Within GGA-PBE, alpha2-Ti₃Ga is found to have a formation energy of -0.3 eV atom⁻¹.
LuFe₄P₂ [#136] was studied in r²SCAN, where its magnetic moment per atom equals 1.5 μ_B/atom.
calcite-type FeBO₃ was studied in r2SCAN+U, where its modulus of elasticity in shear equals 103.6 GPa and its E equals 264 GPa. Experimentally, it has a shear modulus of 115.1 GPa (trigonal, 298 K, Hill average from measured single-crystal stiffnesses, Brillouin scattering).
KFe₂F₇ [#139] was studied in GGA-PBE, where its calculated band-gap energy equals 1.4 eV.
As₄OS₃·H₂O [#1] was studied in DD-RSH-CAM with spin-orbit coupling, where its calculated DD-RSH-CAM minimum direct gap minus fundamental gap equals 0.84 eV.
cubic spinel CdIn₂O₄ was studied in GGA-PBE, where its volume per atom equals 14 Å^3/atom. When it is measured, the volume is 13.75 Å³/atom (diffraction).
Within r²SCAN, Sr₂AsF [#62] is found to have a formation energy of -2.4 eV atom⁻¹.
Within GGA-PBE, La₃Cu₂AuBi₄ [#122] is found to have a calculated band-gap energy of 0.0 eV.
Within r2SCAN+rVV10, SrHgSn [P63/mmc] is found to have a magnetic moment per atom of 0.0 μ_B/atom.
K₂NiO₂ [#139] was studied in GGA-PBE, where its maximum local moment m_max equals 1.19 μ_B, its μ_0M equals 0.00 T and its energy advantage of parallel spin alignment over the best alternative arrangement equals -7 meV per magnetic atom.
Within r²SCAN, Li₂ZrF₆ [#15] is found to have a magnetic moment per atom of 0.0 μ_B/atom.
K₂Al₂As₂O₇ [#164] was studied in r²SCAN, where its magnetic moment per atom equals 0.0 μ_B/atom.
Within r2SCAN+rVV10, Cs₂Pt [#62] is found to have a mass per unit volume of 6.77 g/cm^3, an E_hull (compound itself excluded from the hull) of 2 meV per atom and a cohesive energy E_c of 2.67 eV atom⁻¹.
NaMg₂PBr₂ [#164] was studied in r2SCAN+rVV10, where its formation energy equals -1.3 eV atom⁻¹.
Within r2SCAN+rVV10, NaOH·3H₂O [#8] is found to have a mass per unit volume of 1.75 g/cm^3, an E_hull (compound itself excluded from the hull) of 23 meV per atom and a cohesive energy E_c of 3.58 eV atom⁻¹.
Within r2SCAN+rVV10, CoO(OH) [#33] (nonmagnetic calculation) is found to have a calculated band-gap energy of 1.4 eV.
Within HSE06 with spin-orbit coupling, Li₉SbAs₂ [#139] is found to have a minimum direct gap minus fundamental gap from HSE06 with spin-orbit coupling of 0.40 eV and a HSE06 band gap reduction due to spin-orbit coupling of 0.14 eV.
fergusonite LuNbO₄ [#15] was studied in r2SCANh, where its formation energy equals -3.4 eV atom⁻¹.
Within r²SCAN, BaCu₃O₄ [#65] is found to have a maximum local moment m_max of 0.57 μ_B and a μ_0M of 0.00 T.
Within r²SCAN, Li2SiF6 [P42/m] is found to have a formation energy of -3.3 eV atom⁻¹. Experimentally, Li2SiF6 (P321) has a formation enthalpy of -688.9 kcal/mol (298 K).
Within r2SCAN+rVV10, Be3ONF [R3m] is found to have a magnetic moment per atom of 0.0 μ_B/atom.
Ac3SbSe3 [R3c] was studied in HSEsol, where its calculated E_g (direct) equals 1.23 eV, its calculated E_g^SOC equals 1.09 eV, its mass per unit volume equals 8.19 g/cm^3 and its E_hull (compound itself excluded from the hull) equals -6 meV per atom.
GdAlC [#63] was studied in r²SCAN, where its magnetic moment per atom equals 2.3 μ_B/atom.
Within HSE, Cs₂KTiF₆ [#139] is found to have a calculated band-gap energy of 3.3 eV.